## orthorhombic NiGe (space group Pnma), -0.5% uniaxial strain along [001]
PET-OMAD-S (machine-learned potential) results
volume: 13.1 A^3/atom
experimental value: unstrained NiGe (Pnma): volume 13.40 Å³/atom (diffraction)

## Ti3VCrN5 (space group R3m), +1% biaxial strain parallel to (0001)
DFT (PBEsol) results
volume: 9.0 A^3/atom

## alpha-germanium(II) sulfide
rev-vdW-DF2 results
volume: 20.9 A^3/atom
experimental value: volume 20.54 Å³/atom (diffraction)

## AgCu2LaBi2 (space group P-3m1)
vdW-DF-C09 results
volume: 22.0 A^3/atom

## Fe5Co2Sn (space group I4/mmm)
HSE06 hybrid DFT results
volume: 13.3 A^3/atom

## CuIn3 (space group P3m1)
r2SCAN meta-GGA results
volume: 22.3 A^3/atom

## AgSnSb (space group P3m1), -0.5% biaxial strain parallel to (0001)
DFT (PBEsol) results
volume: 24.4 A^3/atom

## Ag7Ni3 (space group C2/m)
N12 results
volume: 15.1 A^3/atom